{"compound": "Nb2WAu2", "space_group": "P4/nmm", "method": "r²SCAN", "V/N [A^3/atom]": 17.3}
{"compound": "Cs2La2CoS5", "space_group": "Cmcm", "method": "r2SCAN+rVV10", "V/N [A^3/atom]": 30.8}
{"compound": "RaBaBr4", "space_group": "I4_1/amd", "method": "r2SCAN+rVV10", "V/N [A^3/atom]": 38.9}
{"compound": "BiI3-type iron trichloride", "method": "r2SCAN+rVV10", "V/N [A^3/atom]": 22.8, "experimental value": "volume 23.12 Å³/atom (diffraction)"}
{"compound": "Ra2LuNbO6", "space_group": "Fm-3m", "method": "r²SCAN", "V/N [A^3/atom]": 15.2}
{"compound": "CuMnSe2", "space_group": "I-42d", "method": "r2SCAN+rVV10", "V/N [A^3/atom]": 21.9}
{"compound": "Pr3Au3Bi4", "space_group": "I-43d", "system": "spin polarization neglected", "method": "PBE", "V/N [A^3/atom]": 27.9}
{"compound": "TaFe2", "space_group": "Fd-3m", "method": "r²SCAN", "V/N [A^3/atom]": 13.4}
{"compound": "HfNbBe4", "space_group": "F-43m", "method": "r²SCAN", "V/N [A^3/atom]": 12.3}
{"compound": "Mn4FeAl8", "space_group": "Immm", "method": "r²SCAN", "V/N [A^3/atom]": 13.8}
{"compound": "LuMnAl", "space_group": "P4/nmm", "method": "r²SCAN", "V/N [A^3/atom]": 20.3}
{"compound": "potassium tetrafluoroferrate(III) (KFeF4)", "space_group": "Pm", "method": "PBE", "V/N [A^3/atom]": 15.8, "experimental value": "KFeF4 (Pmn21): volume 15.11 Å³/atom (diffraction)"}
{"compound": "Na2AgHgF7", "space_group": "Imma", "method": "r²SCAN", "V/N [A^3/atom]": 14.4}
{"compound": "Au2InGaSe4", "space_group": "I222", "method": "r2SCAN+rVV10", "V/N [A^3/atom]": 25.2}
{"compound": "Cs3LiPb5", "space_group": "I4mm", "method": "r²SCAN", "V/N [A^3/atom]": 47.5}
{"compound": "Cu3Ta4S8", "space_group": "R3m", "method": "PBE", "V/N [A^3/atom]": 17.4}
{"compound": "Hf6Re2C7", "space_group": "P-3m1", "system": "no spin", "method": "r²SCAN", "V/N [A^3/atom]": 12.3}
{"compound": "CoNi", "space_group": "P4/nmm", "method": "r²SCAN", "V/N [A^3/atom]": 10.7}
{"compound": "ordered Cd0.25Zn0.75Te", "space_group": "Cm", "method": "HSE06", "V/N [A^3/atom]": 30.5}
{"compound": "LiTiO2", "space_group": "I4_1/amd", "method": "r²SCAN", "V/N [A^3/atom]": 8.6}
{"compound": "Li4BaSrTe4", "space_group": "P-3m1", "method": "HSEsol", "V/N [A^3/atom]": 29.1}
{"compound": "BaFeH8", "space_group": "I41/amd", "system": "no spin", "method": "r²SCAN", "V/N [A^3/atom]": 9.9}
{"compound": "wurtzite indium monoantimonide", "method": "r²SCAN", "V/N [A^3/atom]": 35.2, "experimental value": "InSb (F-43m): volume 34.12 Å³/atom (diffraction)"}
{"compound": "GdGaAl", "space_group": "Pnma", "method": "r²SCAN", "V/N [A^3/atom]": 20.8}
{"compound": "TlBiSeI2", "space_group": "P21/m", "method": "rev-vdW-DF2", "V/N [A^3/atom]": 37.7}
{"compound": "Ni2Mn3V3O12", "space_group": "R3", "method": "r2SCAN+rVV10", "V/N [A^3/atom]": 9.7}
{"compound": "CaTi2O4", "space_group": "Cmcm", "method": "r2SCAN+U", "V/N [A^3/atom]": 11.1, "experimental value": "volume 10.87 Å³/atom (diffraction)"}
{"compound": "Li2Ni3RuO8", "space_group": "Cm", "method": "r2SCAN+U", "V/N [A^3/atom]": 9.8}
{"compound": "pyrite-type PtP2", "space_group": "Pa-3", "method": "PBE", "V/N [A^3/atom]": 15.9, "experimental value": "volume 15.40 Å³/atom (diffraction)"}
{"compound": "Ca2BN2Br", "space_group": "R-3m", "method": "HSE06", "V/N [A^3/atom]": 18.7}
{"compound": "Ba(SCN)Cl", "space_group": "P2_1/m", "method": "r²SCAN", "V/N [A^3/atom]": 23.6, "experimental value": "volume 23.32 Å³/atom (diffraction)"}
{"compound": "Ba2GeSe4", "space_group": "P2_1/m", "method": "PBE", "V/N [A^3/atom]": 32.2, "experimental value": "volume 30.72 Å³/atom (diffraction)"}